Computed values

compound & symmetry & case & theory & remark & result & measured \\
\hline
Ba3Si5 & P-62m & - & r²SCAN & doubtful: two programs disagree under PBEsol & λep 0.526 & - \\
MgHgSe2 & P4/mmm & - & HSE & - & N(E) within ~0.4 eV of EF 0.182 states/eV per atom; ω_max(Γ) of the simulation cell 171.8 cm^-1; excess enthalpy over a mechanical mixture of Fm-3m MgSe and Fm-3m HgSe 33.76 meV/atom & - \\
MoTe2 & P-6m2 & +2% (0001) biaxial strain & DFT-LDA & - & computed minimum vertical band gap 1.040 eV & unstrained MoTe2 (P63/mmc): smallest direct gap = 1.03 eV (room-temperature photoluminescence) \\
AgAlSiTeSe3 & P1 & - & DFT-LDA & - & excess enthalpy over a mechanical mixture of I-4 AgAlSiTe4 and I-4 AgAlSiSe4 9.554 meV/atom & - \\
rhombohedral LaFeO3 & - & - & HSE12 & - & net magnetization 1.00 μ_B/atom & LaFeO3 (orthorhombic perovskite, Pnma): saturation moment per atom = 0.0088 μB (single crystal, in a saturating field, weak ferromagnetic moment of canted antiferromagnet, bulk) \\
Sc4Al3N7 & R3m & - & BEEF-vdW & - & atomic volume 10.2 Å³/atom & - \\
In5N4P & R3m & uniaxially strained by -1.5% along [0001] & r²SCAN & - & unit cell dimension a 3.650 angstrom; c 44.79 angstrom; mass density 6.375 g/cm³; average nearest-neighbor distance ⟨dNN⟩ 2.187 angstrom; smallest first-neighbour distance of nitrogen 2.136 angstrom; largest N–ligand distance in the first coordination shell 2.206 angstrom & - \\
PbTiO3 & P2_1/m & - & r²SCAN & - & low-frequency dielectric constant 25.7 & PbTiO3 (phase not stated): static permittivity = 200 (approximate, ceramic with PbTiO3 main phase) \\
CdSe & R3m & -1% uniaxial strain along [1-100] & TASK & - & computed minimum vertical band gap 1.991 eV & unstrained CdSe (P63mc): band gap = 1.7 eV (bulk) \\
Mg3Y3IrSi2 & P-62m & - & HSE12s & - & N(E) within ~0.2 eV of EF 0.399 states/eV per atom & - \\
InAl7N5P3 & Pm & - & r²SCAN+D3(BJ) & - & directional harmonic mean hole mass ⟨1/mh*⟩⁻¹ 0.485 m₀ & - \\
BaPbGa2Al2Se8 & P422 & - & HSE & - & ω_max(Γ) of the simulation cell 401.1 cm^-1; excess enthalpy over a mechanical mixture of P4/nbm PbGaAlSe4 and P4/nbm BaGaAlSe4 4.184 meV/atom & - \\